DFT results

1. As1 Ga10 P8 Sb1 [#6]: PBE V/N 22 A^3/atom
2. rutile germanium(IV) oxide: PBE V/N 10 A^3/atom [measured: volume 9.23 Å³/atom (diffraction)]
3. zirconium(IV) oxide (ZrO₂) [#29]: rigid-ion Morse (force field) V/N 11 A^3/atom [measured: volume 11.28 Å³/atom (diffraction)]
4. O6 Sr2 Ti1 Zr1 [#87]: SevenNet-0 (machine-learned potential) V/N 13 A^3/atom
5. MgCd2SeTe2 [Cm]: PBEsol V/N 32 A^3/atom
6. manganese monoarsenide (MnAs) [#62]: PET-OMat-S (machine-learned potential) V/N 14 A^3/atom
7. H2 Li2 Pd1 [#69]: PBE (remark: doubtful: it relaxed to a cell whose proportions differ from the given one's by over 8%) V/N 10 A^3/atom
8. elemental silicon (Si): PBEsol V/N 20 A^3/atom [measured: volume 20.02 Å³/atom (298 K, diffraction)]
9. zinc-blende beryllium monosulfide: BLYP V/N 15 A^3/atom
10. Mo1 Nb1 W1 [#42]: PBEsol V/N 16 A^3/atom
11. muriate of potash (KCl) [#221]: PBE+D3(BJ) V/N 27 A^3/atom [measured: KCl (Fm-3m): volume 31.08 Å³/atom (298 K, diffraction)]
12. c-boron nitride: MACE-MPA-0 (machine-learned potential) V/N 6 A^3/atom [measured: volume 5.91 Å³/atom (diffraction)]
13. Cd1 Cu3 Th8 [#89]: PBEsol V/N 25 A^3/atom
14. fcc La [Fm-3m]: PBE V/N 37 A^3/atom [measured: volume 37.30 Å³/atom (diffraction)]
15. Mo3 W1 [#166]: PBE V/N 16 A^3/atom
16. vaesite (nickel disulphide): MACE-MPA-0 (machine-learned potential) V/N 15 A^3/atom [measured: volume 15.24 Å³/atom (135 K, diffraction)]